Calculated properties

orthorhombic ordered Ta0.25Nb0.75Mo (space group Pmmm, orthorhombic), ε_[010] = +1.6%, uniaxial by HSE06 hybrid DFT => lowest zone-centre optic mode frequency (negative when imaginary) 96.63 cm-1
Ga2Al3As5 (space group Cm), -2.4% uniaxial strain along [100] by HSE06 hybrid DFT (remark: without LO-TO splitting) => highest-frequency Γ mode without LO–TO splitting 381 cm-1
monoclinic SrC2 (strontium acetylide) (space group C2/m, monoclinic) by DFT (PBEsol) => ⟨dNN⟩ (Sr site, 9-fold coordination) 2.868 Å
Hf2OSe (space group P63/mmc) by SevenNet-0 (machine-learned potential) (remark: doubtful: it relaxed to a cell whose proportions differ from the given one's by over 8%) => incompressibility 181 GPa
tetragonal Al2Ni3PdTi2 (space group P-4m2, tetragonal), strained +1.5% in shear between [001] and [100] by HSE06 hybrid DFT => calculated band gap 0.00 eV
tetragonal BaBr2CaF2 (space group P4mm, tetragonal) by PET-MAD-S 1.6 (machine-learned potential) => lowest zone-centre optic mode frequency (negative when imaginary) 76.62 cm-1, mean phonon thermal conductivity κph at a temperature of 300 K 1.033 W m⁻¹ K⁻¹, κ_lat ⊥ c at room temperature 1.277 W m⁻¹ K⁻¹, c-axis lattice thermal conductivity at room temperature 0.543 W m⁻¹ K⁻¹, mean phonon thermal conductivity κph at room temperature, excluding phonon-isotope scattering 1.034 W m⁻¹ K⁻¹
rhombohedral Bi2GeSe4 (space group R-3m, rhombohedral), at p = 1.5 GPa by RS-DDH => calculated Eg (direct) 0.471 eV
CaSn2Se3 (space group P-3m1) by PET-MAD-S 1.6 (machine-learned potential) => lowest zone-centre optic mode frequency (negative when imaginary) 37.72 cm-1
hexagonal CdPbSSe (space group P-6m2, hexagonal) by DFT-LDA => electron band mass 0.10 m_e
monoclinic ZnTiF6 (zinc fluorotitanate) (space group C2/m, monoclinic) by DFT (PBEsol) (remark: without LO-TO splitting) => highest-frequency Γ mode without LO–TO splitting 659 cm-1
orthorhombic Be3Mg2S4Se (space group Imm2, orthorhombic) by PBEsol+U => orientationally averaged effective hole mass (harmonic average) 0.750 m_e
monoclinic Ga4Hf3Mo2Ti3 (space group C2/m, monoclinic) by HSE06 hybrid DFT => DOS near EF (about ±0.4 eV) 0.299 states/eV per atom, mixing enthalpy with respect to Cmmm Ti3MoGa2 and Cmmm Hf3MoGa2 37.42 meV atom⁻¹
tetragonal Al4Ru5W (space group P4/mmm, tetragonal) by r2SCAN meta-GGA => average volume per atom 13.6 Å3/atom
hexagonal Ba2CaCl6 (space group P-62m, hexagonal) by DFT (PBEsol) => orientationally averaged effective hole mass (harmonic average) 1.107 m_e, Voigt–Reuss–Hill shear modulus 18.25 GPa, polycrystalline Young's modulus (Hill) 47.82 GPa, elastic modulus C11 65.85 GPa, elastic modulus C12 34.97 GPa
tetragonal Co5MnPt2 (space group I4/mmm, tetragonal) by MACE-MPA-0 (machine-learned potential) (remark: without LO-TO splitting) => highest-frequency Γ mode without LO–TO splitting 231 cm-1
orthorhombic Co3PtRu2V2 (space group Fmmm, orthorhombic) by DFT (PBEsol) => average volume per atom 12.1 Å3/atom
hexagonal cadmium(II) telluride, at p = 2 GPa by r2SCAN meta-GGA => calculated band gap 1.35 eV; vs experiment: CdTe (P63mc): band gap 1.47 eV (film, UV-Vis absorption)
rhombohedral Ag3Mg2Sc2 (space group R-3m, rhombohedral) by DFT-LDA => DOS near EF (about ±0.2 eV) 0.572 states/eV per atom
ZrNb2WS8 (space group P3m1) by HSE06+D3(BJ) => average volume per atom 18.5 Å3/atom
InGa5Te3Se3 (space group Cm), +1% uniaxial strain along [010] by PET-OMAD-S+D3(BJ) (machine-learned potential) => average volume per atom 25.9 Å3/atom
orthorhombic PtTa4 (space group Fmmm, orthorhombic) by DFT (PBEsol) => θD from the mean sound velocity 222.5 K
tetragonal As2Co2Sr (space group I4/mmm, tetragonal) by DFT (PBEsol) => average volume per atom 17.4 Å3/atom
Cd2Hg3S3Se2 (space group Imm2), +2.4% biaxial strain in the (001) plane by PET-OMat-S (machine-learned potential) (remark: without LO-TO splitting) => highest-frequency Γ mode without LO–TO splitting 236 cm-1
monoclinic Ag2S4SiZn (space group Pc, monoclinic) by DD-r2SCANH+SOC => calculated band gap 3.41 eV; vs experiment: band gap 3.28 eV (monoclinic, direct)
rhombohedral BaMgSe2 (space group R3m, rhombohedral) by HSE12s => calculated Eg (direct) 2.763 eV
anatase (titanium(IV) oxide) by PET-OMAD-S (machine-learned potential) => average volume per atom 11.3 Å3/atom; vs experiment: volume 11.36 Å³/atom (diffraction)
cubic CsRbSe (space group F-43m, cubic) by PET-MAD-S 1.6 (machine-learned potential) => vL (polycrystal) 2.417 km/s, S-wave velocity of the polycrystalline material 1.212 km/s, θD from the mean sound velocity 112.1 K
TiNbMo6 (space group Amm2) by PET-OMAD-S (machine-learned potential) => average volume per atom 15.5 Å3/atom
tetragonal MoNiRu2 (space group P4/mmm, tetragonal) by DFT (PBEsol) (remark: without LO-TO splitting) => highest-frequency Γ mode without LO–TO splitting 223 cm-1
monoclinic AlAs3Ga4N2 (space group C2, monoclinic) by r2SCAN+D4 (remark: doubtful) => average high-frequency dielectric constant 9.766, directionally averaged long-wavelength refractive index 3.125
orthorhombic As2In3P (space group Cmc21, orthorhombic) by DFT (PBEsol) => lowest zone-centre optic mode frequency (negative when imaginary) 41.46 cm-1, mean phonon thermal conductivity κph at a temperature of 300 K 24.98 W m⁻¹ K⁻¹, mean phonon thermal conductivity κph at room temperature, excluding phonon-isotope scattering 25.02 W m⁻¹ K⁻¹
V2Cu5Pd (space group C222) by MACE-MPA-0 (machine-learned potential) (remark: not the ground state; doubtful: the cell and its end members may not have kept one structure) => mixing enthalpy with respect to I4/mmm VPd3 and I4/mmm VCu3 -20.07 meV atom⁻¹